Zr5Ni4Al (P4/m), +0.8% uniaxial strain along [110] | r2SCAN | unit-cell parameter c 3.292 Å | ρ 6.998 g/cm³ | mean nearest-neighbour distance 2.658 Å | min. Ni–1NN distance 2.577 Å | maximum first-shell bond length around nickel 2.886 Å | average transverse strain -0.272 %
MgZn6S6Se (R3m), biaxial ε∥ = +2%, (0001) plane | revTPSS | calculated E_gap 1.8 eV
BaSrCa2Se8 (P422) | SevenNet-l3i5 (machine-learned potential) | mean atomic volume 27 Å³ per atom
C8H12P4 (P-1), under 1.5 GPa pressure | HSE06+D3(BJ) | calculated E_gap 2.8 eV
SnBiSe3 (R-3), -0.8% biaxial strain in the (0001) plane | HSE06+D3 | calculated E_gap 0.7 eV
CuS (F-43m) | r2SCAN | calculated E_gap 0.0 eV
CsRbPb2Br6 (P4/mmm), strained +3.6% in shear between [110] and [001] | HSE06 | calculated Eg^dir 2.261 eV | strain energy per atom 0.710 meV per atom | shearing stress 0.150 GPa
VCu (P4/mmm), in the VPt lattice | optPBE-vdW | electronic DOS in a window of about ±0.2 eV centered on the Fermi energy 1.425 states/eV per atom | average band velocity magnitude at EF 3.067 10⁵ m/s
NaClF (I4/mmm), biaxial ε∥ = -0.8%, (110) plane | r2SCAN | mean atomic volume 17 Å³ per atom
Ti5NbC2 (Pm) | r2SCAN (remark: doubtful: it includes the strain energy of another functional's geometry) | heat of formation -0.5 eV per atom
FeSi5 (I4/mcm), biaxial ε∥ = -2%, (001) plane | HSE06 | electronic DOS in a window of about ±0.4 eV centered on the Fermi energy 0.343 states/eV per atom | strain energy per atom 11.41 meV per atom | avg. in-plane stress (+ = tension) -7.615 GPa
PbZnSeTe (P2/m) | PBEsol | mean atomic volume 25 Å³ per atom
rock-salt CdO | HSE06 | calculated E_gap 0.9 eV [experiment: band gap 0.8 eV]
NaSr2Fe2N3 (Cc) | r2SCAN | total magnetic moment per atom 0.0 μB/atom
Pt2Co5Ni3 (P3m1), under 10 GPa pressure | BEEF-vdW | electronic DOS in a window of about ±0.2 eV centered on the Fermi energy 1.089 states/eV per atom | spin polarization near the Fermi level -71.28 % | largest local magnetic moment (spin contribution) 1.859 μB
C48H26N20 (P-1), under 1.5 GPa pressure | rVV10 | unit-cell edge length a 6.599 Å | lattice constant b 10.28 Å | unit-cell parameter c 13.95 Å | ρ 1.591 g/cm³ | mean nearest-neighbour distance 1.162 Å | min. N–1NN distance 1.029 Å [experiment: C48H26N20 (P-1): a = 6.886, b = 10.615, c = 14.45 Å (single crystal, 200 K, single-crystal X-ray diffraction, on the paper's own axes)]